Within PBEsol, Cu3Au-type TiPt3 is found to have an avg. Fermi velocity vF of 2.774 10⁵ m/s.
SiSn in Pm-3m was studied in PBEsol, where its avg. Fermi velocity vF equals 13.64 10⁵ m/s and its energy difference ΔE with respect to the P-3m1 phase equals 162.6 meV atom⁻¹.
Mo2RhPt in Pmm2 (+0.8% biaxial strain in the (100) plane) was studied in PBEsol (remark: doubtful), where its avg. Fermi velocity vF equals 4.123 10⁵ m/s.
GaAlNSb in R3m (at 4 GPa) was studied in PBEsol (remark: doubtful), where its avg. Fermi velocity vF equals 9.154 10⁵ m/s.
face-centered cubic Ag was studied in PBEsol, where its avg. Fermi velocity vF equals 14.19 10⁵ m/s, its G_Hill equals 34.86 GPa, its E_VRH equals 95.27 GPa, its elastic constant C11 equals 143.7 GPa, its elastic constant C12 equals 106.7 GPa and its elastic constant C44 equals 53.24 GPa. Experiment gives Ag (Fm-3m) a shear modulus of 30.3 GPa (fcc), a Young's modulus of 75.8 GPa (fcc, average), a C11 of 124 GPa (single crystal, 300 K), a C12 of 93 GPa (single crystal, 300 K) and a C44 of 46.1 GPa (single crystal).
Ru2FePb in Fm-3m was studied in r²SCAN, where its avg. Fermi velocity vF equals 4.505 10⁵ m/s and its largest atomic spin magnetic moment equals 3.299 μ_B.
CoRu in P6_3/mmc was studied in WC (remark: doubtful), where its avg. Fermi velocity vF equals 3.082 10⁵ m/s.
Ag3In in P-3m1 (+2.4% biaxial strain in the (0001) plane) was studied in LDA (remark: doubtful), where its avg. Fermi velocity vF equals 10.99 10⁵ m/s and its E_strain equals 11.58 meV atom⁻¹.
Pd3Ge in Pm-3m was studied in PBEsol, where its avg. Fermi velocity vF equals 2.563 10⁵ m/s.
AgIn in P3m1 (+1.6% uniaxial strain along [0001], other dimensions held) was studied in r²SCAN, where its avg. Fermi velocity vF equals 9.799 10⁵ m/s, its E_strain equals 1.912 meV atom⁻¹ and its stress along the uniaxial loading direction (positive for tension) equals 1.495 GPa.
Within PBEsol, Ni3Si in Pm-3m (+2.4% biaxial strain in the (111) plane) is found to have an avg. Fermi velocity vF of 1.648 10⁵ m/s, an E_strain of 16.37 meV atom⁻¹ and an average of the two in-plane principal stresses (tension taken as positive) of 10.13 GPa.
Within SCAN, ZrN in P63/mmc (remark: doubtful) is found to have an avg. Fermi velocity vF of 4.680 10⁵ m/s.
Within LDA, AlSb in P4/mmm (on the lattice of GaSb) (remark: doubtful) is found to have an avg. Fermi velocity vF of 9.677 10⁵ m/s.
Within r²SCAN, TiN in P6_3/mmc (on the lattice of ZrN) (remark: doubtful) is found to have an avg. Fermi velocity vF of 2.815 10⁵ m/s.
InBi in P6_3/mmc was studied in LDA, where its avg. Fermi velocity vF equals 8.562 10⁵ m/s and its energy difference ΔE with respect to the P4/nmm phase equals 65.34 meV atom⁻¹.
ThCo2 in P6/mmm was studied in r²SCAN, where its avg. Fermi velocity vF equals 1.461 10⁵ m/s.
MgGePBi in R3m (-0.8% uniaxial strain along [1-100]) was studied in PBE+SOC, where its avg. Fermi velocity vF equals 6.896 10⁵ m/s.
Within LDA, SnVGe2 in P-4m2 (remark: doubtful) is found to have an avg. Fermi velocity vF of 2.385 10⁵ m/s.
dhcp Al in P6_3/mmc (started as P63/mmc) was studied in revPBE+D3(BJ) (remark: doubtful), where its avg. Fermi velocity vF equals 13.28 10⁵ m/s.
Heusler FeCo2Ge in Fm-3m was studied in PBEsol, where its avg. Fermi velocity vF equals 2.504 10⁵ m/s and its largest atomic spin magnetic moment equals 2.749 μ_B.
Within WC+SOC, Au in Fm-3m is found to have an avg. Fermi velocity vF of 12.79 10⁵ m/s.
Within PBE, Zr3Sc in Pm-3m is found to have an avg. Fermi velocity vF of 3.210 10⁵ m/s, a G_Hill of 35.26 GPa, an E_VRH of 92.40 GPa, an elastic constant C11 of 111.7 GPa, an elastic constant C12 of 65.89 GPa and an elastic constant C44 of 47.08 GPa.
Within PBEsol, ZrTiN2 in P-6m2 (remark: doubtful) is found to have an avg. Fermi velocity vF of 4.302 10⁵ m/s.
SnAsGe2 in Pmm2 (at 4 GPa) was studied in LDA, where its avg. Fermi velocity vF equals 9.975 10⁵ m/s.
Within LDA, CoAuAg2 in Pmm2 (on the lattice of IrAuAg2) (remark: doubtful) is found to have an avg. Fermi velocity vF of 2.378 10⁵ m/s.
InAlNSb in R3m (+2% biaxial strain in the (0001) plane, other dimensions held) was studied in LDA (remark: doubtful), where its avg. Fermi velocity vF equals 3.943 10⁵ m/s and its E_strain equals 7.636 meV atom⁻¹.
NaPb3 in Pm-3m was studied in WC+SOC (remark: doubtful), where its avg. Fermi velocity vF equals 5.129 10⁵ m/s.
cubic Mn3Ga in Fm-3m (+1% biaxial strain in the (001) plane) was studied in PBE (remark: not the ground state), where its avg. Fermi velocity vF equals 1.501 10⁵ m/s, its largest atomic spin magnetic moment equals 1.328 μ_B, its E_strain equals 0.400 meV atom⁻¹ and its average of the two in-plane principal stresses (tension taken as positive) equals 0.871 GPa. Experimentally, unstrained Mn3Ga (I4/mmm) has an ordered moment of 2 μB (powder, for Mn, neutron diffraction).
Within PBEsol, awaruite (FeNi3) (+1.5% uniaxial strain along [001], other dimensions held) (remark: doubtful) is found to have an avg. Fermi velocity vF of 3.244 10⁵ m/s.
Within PBE, RhMg in Pm-3m (on the lattice of RhAl) (remark: doubtful) is found to have an avg. Fermi velocity vF of 5.374 10⁵ m/s.
TiS in P-6m2 was studied in PBE, where its avg. Fermi velocity vF equals 2.186 10⁵ m/s and its energy difference ΔE with respect to the R-3m phase equals -137.4 meV atom⁻¹.
NaZn2 in P6/mmm (at 16 GPa) was studied in PW91 (remark: doubtful), where its avg. Fermi velocity vF equals 10.04 10⁵ m/s.